Q: What does r2SCAN+D3(BJ)-ATM give for In5GaAs3PSb2 in P1?
A: The V/N is 29 Å³ per atom.

Task: estimate the MS-B86bl result for HfLu2Au in P4/mmm.
Answer: V/N 23 Å³ per atom

Q: What does PET-MAD-S 1.6 (machine-learned potential) give for K3RbGe2As4 in Cm?
A: The V/N is 32 Å³ per atom.

Q: What does GGA-PBEsol give for MgSc2O4 in R3m?
A: The V/N is 12 Å³ per atom.

Task: estimate the SevenNet-0 (machine-learned potential) result for TaAl2 in P6222 (at 10 GPa).
Answer: V/N 16 Å³ per atom

Q: What does r²SCAN give for bronze-phase titanium dioxide?
A: The V/N is 12 Å³ per atom.
Experimentally, TiO2 (P42/mnm) has a volume of 10.38 Å³/atom (diffraction).

Q: What does HSE give for Li3UO4 in I4/mmm?
A: The V/N is 10 Å³ per atom.

Task: estimate the HSE result for Cd5Sn3Se8 in R-3m (under biaxial strain of +3% in the (0001) plane).
Answer: V/N 25 Å³ per atom

Q: What does r²SCAN give for CsRbAu2Te2Se4 in C2?
A: The V/N is 34 Å³ per atom.

Task: estimate the PET-OMat-S (machine-learned potential) result for SrAgAuGe2 in I-4m2.
Answer: V/N 22 Å³ per atom

Task: estimate the GGA-PBEsol result for In3GaP2As2 in P3m1.
Answer: V/N 25 Å³ per atom

Q: What does EAM (force field) give for TaPd in P4/nmm (remark: doubtful: it relaxed to a cell whose proportions differ from the given one's by over 8%)?
A: The V/N is 17 Å³ per atom.

Q: What does GFN1-xTB (tight binding) give for cubic diamond (carbon) (+2.4% [111] uniaxial strain)?
A: The V/N is 6 Å³ per atom.
In the lab, unstrained C (Fd-3m) shows a volume of 5.67 Å³/atom (303 K, diffraction).

Q: What does r²SCAN give for Sr2Pd2Ag in C2/m?
A: The V/N is 24 Å³ per atom.

Task: estimate the GGA-PBEsol result for L12 FePd3 in Pm-3m (pressurized to 10 GPa).
Answer: V/N 13 Å³ per atom

Task: estimate the MS-B86bl result for HfSi (hafnium monosilicide) in Cmcm.
Answer: V/N 17 Å³ per atom
In experiments on HfSi (Pnma), the volume is 16.97 Å³/atom (diffraction).

Q: What does WC give for MnNiPtAl in F-43m?
A: The V/N is 13 Å³ per atom.

Q: What does r2SCAN+D4 give for RbAg2H3 in Immm?
A: The V/N is 15 Å³ per atom.

Task: estimate the r²SCAN result for Ti2TaMo3 in P2/m.
Answer: V/N 16 Å³ per atom

Task: estimate the GGA-PBEsol result for Pt4AgTiCu4 in Pmmm.
Answer: V/N 14 Å³ per atom

Task: estimate the PET-OMAD-S+D3(BJ) (machine-learned potential) result for HfZrTiS6 in Cm.
Answer: V/N 19 Å³ per atom

Task: estimate the SevenNet-l3i5 (machine-learned potential) result for Hf4ZnSnC2 in P-6m2.
Answer: V/N 17 Å³ per atom

Task: estimate the PET-MAD-S 1.6 (machine-learned potential) result for Cs2PoI6 in I4/m (under biaxial strain of +3% in the (001) plane).
Answer: V/N 49 Å³ per atom
Experiment gives unstrained Cs2PoI6 (Fm-3m) a volume of 45.52 Å³/atom (diffraction).

Q: What does optB88-vdW give for CuBiSe2 in R3m?
A: The V/N is 28 Å³ per atom.